Computed values

K₂LiScI₅Br (Cm, monoclinic) | LDA | calculated Eg 2.14 eV
MgZn₃Cl₈ (C2, monoclinic) | PBEsol | calculated Eg 4.31 eV
Ga₃Al₂N₄P (R3m, rhombohedral), -1% biaxial strain in the (10-10) plane | HSE06 | calculated Eg 0.00 eV
ZrTiFeAl₃ (R3m, rhombohedral) | PBEsol+SOC | calculated Eg 0.00 eV
Hg₂PtCu₃ (P3̄m1, trigonal) | mTASK | calculated Eg 0.00 eV
CdPbSn2S3Se (Pm), on the lattice of PbGeSn2S3Se | PBEsol | calculated Eg 0.00 eV
HfIr₂In (P4/mmm, tetragonal) | HSE06 | calculated Eg 0.00 eV
Hg2InAlBr4 (Cm) | AM05 | calculated Eg 1.25 eV
MgCd₄O₅ (I4̄, tetragonal), -2.25% uniaxial strain along [001] | TASK | calculated Eg 1.52 eV
B3P2Sb (Imm2), +1.2% uniaxial strain along [100] | PBEsol+D3(BJ) | calculated Eg 0.51 eV
Mg₃Zn₂Se₅ (I4̄m2, tetragonal) | HSE06 | calculated Eg 3.03 eV
Ag2Ga2STe3 (C2) | HISS+SOC | calculated Eg 1.68 eV
TiNH (F4̄3m, cubic), +1.5% shear strain between [001] and [110] | HSE06 | calculated Eg 1.22 eV
HfAlSe (P4/nmm, tetragonal), on the lattice of HfGaSe | HSEsol+SOC | calculated Eg 0.00 eV
BaCa3Ir2Ag2N2 (Fmmm) | PBEsol | calculated Eg 0.00 eV
KGaO₂ (P6₃/mmc, hexagonal) | HSE06 | calculated Eg 5.01 eV
alpha-Ca, -1.5% uniaxial strain along [111] | r2SCAN | calculated Eg 0.00 eV; vs observed: unstrained Ca (fcc, Fm-3m): band gap = 0 eV (a metal, no gap)
SrRh₂As₂ (P3₂21, trigonal), on the lattice of SrRh2P2 | r²SCAN+rVV10 (remark: doubtful: the gap is so narrow that the bands may be crossed or inverted) | calculated Eg 0.04 eV
BeCd₂S₂Se (I4̄m2, tetragonal) | PBE0 | calculated Eg 2.97 eV
YKSe₂ (P3̄m1, trigonal) | HSE06 | calculated Eg 2.86 eV
In₂Al₂PSb₃ (P4̄m2, tetragonal) | SCAN | calculated Eg 0.60 eV
Sm₂ZnAl (P4/mmm, tetragonal), on the lattice of Sm2ZnIn | HSE06 | calculated Eg 0.00 eV
ScNiBi (F-43m), on the lattice of YNiBi | LDA | calculated Eg 0.17 eV
Cu₂SnSb (R3m, rhombohedral) | vdW-DF-cx | calculated Eg 0.00 eV
Ca₂CuO₃ (Immm, orthorhombic) | MS2 | calculated Eg 0.00 eV; vs observed: band gap = 1.7 eV (electron spectroscopy)
HfMoZrCN₂ (Cmcm, orthorhombic) | r²SCAN+SOC | calculated Eg 0.00 eV
IrB (Cmcm, orthorhombic) | WC | calculated Eg 0.00 eV
famatinite InGa₃As₄, at 6 GPa | r2SCAN | calculated Eg 1.16 eV; vs observed: In0.25Ga0.75As (alloy, F-43m): band gap = 1.18 eV (film, strained on GaAs, optical measurement)
Pt₄AlGa₃Ge₄ (P4̄3m, cubic) | LDA | calculated Eg 0.00 eV
W₂Nb₂Si₃Ge (Pm, monoclinic) | HSE06 | calculated Eg 0.00 eV
chalcopyrite AgAlS₂, +2.4% biaxial strain in the (110) plane, other dimensions held | r2SCAN | calculated Eg 2.33 eV; vs observed: unstrained AgAlS2 (I-42d): band gap = 3.13 eV (single crystal, room-temperature gap)
NaAgF2 (P21/m), +2% uniaxial strain along [100] | HSE06 | calculated Eg 2.74 eV